First-principles data

When Cl1 K1 is calculated with DFT (PBEsol), the K_0 is 19 GPa. In the lab, Cl1 K1 (Fm-3m) shows a bulk modulus of 18.4 GPa.

When SnOS (P213) is calculated with DFT (PBEsol), the K_0 is 108 GPa.

When B2 MgAg (Pm-3m) is calculated with DFT (PBEsol), the K_0 is 72 GPa. In the lab, it shows a bulk modulus of 65.5 GPa (beta', single crystal, 300 K, from single-crystal elastic constants).

We ran DFT (PBEsol) on Hf1 Mo1 N4 Ti2 (P4mm) and found that its K_0 is 299 GPa.

We ran PET-OMAD-S (machine-learned potential) on half-Heusler NbRuSb (F-43m) and found that its K_0 is 167 GPa.

When ordered Ge0.5Si0.5C (P-4m2) (under biaxial strain of +2% in the (100) plane) is calculated with DFT (PBEsol), the K_0 is 177 GPa.

When NiAs-type PdSb is calculated with DFT (PBEsol), the K_0 is 122 GPa.

We ran DFT (PBEsol) on B2 N1 P1 (P3m1) and found that its K_0 is 222 GPa.

We ran DFT (r2SCAN) on Cu2 Pt1 Rh1 (P4mm) and found that its K_0 is 211 GPa.

When Al1 Nb1 Ru2 (P4/mmm) is calculated with DFT (PBEsol), the K_0 is 247 GPa.

We ran DFT (PBEsol) on N3 Nb2 Ti1 (P-6m2) and found that its K_0 is 314 GPa.

We ran DFT-LDA on Lu2 O8 P1 V1 (I-4m2) and found that its K_0 is 167 GPa.

We ran DFT (PBEsol) on B1 Ge1 Li1 S4 (I-4) and found that its K_0 is 44 GPa.

When rock-salt ZnO is calculated with DFT (PBEsol), the K_0 is 187 GPa. When it is measured, the bulk modulus is 202.5 GPa (powder, 300 K, high-pressure X-ray diffraction).

When AlB2-type YB2 (P = 4 GPa) is calculated with PET-OMAD-S (machine-learned potential), the K_0 is 169 GPa.

When defect chalcopyrite ZnGa2Se4 is calculated with DFT (PBEsol), the K_0 is 43 GPa. Experimentally, ZnGa2Se4 (defect stannite, I-42m) has a bulk modulus of 47 GPa (powder, 300 K, high-pressure X-ray diffraction).